Calculated properties

crystal & symmetry & functional & volume per atom [Å^3/atom] & measured \\
\hline
L12 Pd3Sn & Pm-3m & r2SCAN & 16.0 & volume 15.61 Å³/atom (diffraction) \\
Mg2SSe & P-4m2 & r2SCAN+rVV10 & 24.2 & - \\
AlB2Sc2 & P-6m2 & r2SCAN & 14.3 & - \\
Cr3Mg2ScSe8 & R-3m & r2SCAN & 22.7 & - \\
Bi2MoO6 & Pca21 & r2SCAN & 13.9 & volume 13.59 Å³/atom (diffraction) \\
AsTe4Y5 & I4/mmm & r2SCAN+rVV10 & 28.2 & - \\
LiTe6Zr3 & P-31m & rev-vdW-DF2 & 28.1 & - \\
INaO8Te2 & C2/c & r2SCAN & 13.5 & - \\
scheelite-type KO4Re & - & HSE06 & 17.8 & volume 16.92 Å³/atom (diffraction) \\
Mg3MoO6 & R3 & r2SCAN & 10.5 & - \\
GeHfMn & P-62m & r2SCAN & 16.5 & - \\
Ag3Ga8Na3 & Immm & r2SCAN & 19.2 & - \\